Simulation summary

Calculations on V3O2F4 [Pbcn, No. 60] with r2SCAN+rVV10 yield a calculated density of 4.34 g/cm³, a decomposition energy ΔE_d (compound minus competing phases) of 15 meV per atom and a cohesion energy of 5.68 eV per atom.

With DFT-PBE, we obtain for boron phosphide [P63/mmc, No. 194] a calculated density of 1.74 g/cm³, a decomposition energy ΔE_d (compound minus competing phases) of 379 meV per atom and a cohesion energy of 4.91 eV per atom. In experiments on BP (F-43m), the cohesive energy is 229 kcal/mol (four-coordinate structure). In experiments on BP (cubic, F-43m), the density is 2.97 g/cm³ (theoretical density).

Calculations on SrBrCl [P3m1] with r2SCAN+rVV10 yield a heat of formation of -2.59 eV per atom.

Calculations on Li2FeVO4 [Cm, No. 8] with DFT (r2SCAN) yield a heat of formation of -2.23 eV per atom.

Calculations on scheelite-type terbium chromate(V) with r2SCAN+U yield a heat of formation of -2.80 eV per atom.

With an optimally tuned hybrid (PBE-based), we obtain for BeB2O4 [R-3, No. 148] a theoretical difference between the minimum direct gap and the fundamental gap with the optimally tuned hybrid functional of 0.00 eV, a tuned fraction of short-range exact exchange of 36.2 % and a Wannier spread Ω of the orbital used for tuning of 0.76 Å².

With r2SCAN+D4, we obtain for boron oxyfluoride [Pmc21, No. 26] a theoretical direct gap E_g^dir of 7.46 eV.

With HSEsol, we obtain for copper antimony disulfide [Pnma, No. 62] a V/N of 20.1 Å³ per atom. As measured, it has a volume of 20.69 Å³/atom (diffraction).

Calculations on LiMnCl3 [R-3] with r2SCAN+U yield a magnetization M of 0.00 μB/atom.

Calculations on K2NbRhP2 [Ibam] with r2SCAN+rVV10 yield a relative mass taken up as O2 in the first step of 1.4 %.

Calculations on MgCo2Sn [Fm-3m] with DFT (r2SCAN) yield a calculated density of 7.54 g/cm³, a decomposition energy ΔE_d (compound minus competing phases) of 134 meV per atom, a cohesion energy of 3.57 eV per atom and a DOS(E_F) of 0.24 per eV per atom.

Calculations on Sr2ZnO2Cl2 [I4/mmm, No. 139] with hybrid DFT (HSE06) yield a theoretical direct gap E_g^dir of 5.09 eV.

With DFT-PBE, we obtain for CaGe2F6 [Pnnm, No. 58] a magnetization M of 0.00 μB/atom.

Calculations on BaZn(CO3)F2 [P63/m] (no spin) with r2SCAN+rVV10 yield an incompressibility of 77 GPa.

Calculations on HfNiBe [P4/nmm] with DFT (r2SCAN) yield a calculated density of 10.19 g/cm³, a decomposition energy ΔE_d (compound minus competing phases) of 70 meV per atom, a cohesion energy of 5.30 eV per atom and a DOS(E_F) of 0.52 per eV per atom.

With DFT (r2SCAN), we obtain for CsReH8 [C2/m, No. 12] a calculated density of 3.81 g/cm³, a decomposition energy ΔE_d (compound minus competing phases) of 38 meV per atom and a cohesion energy of 2.85 eV per atom.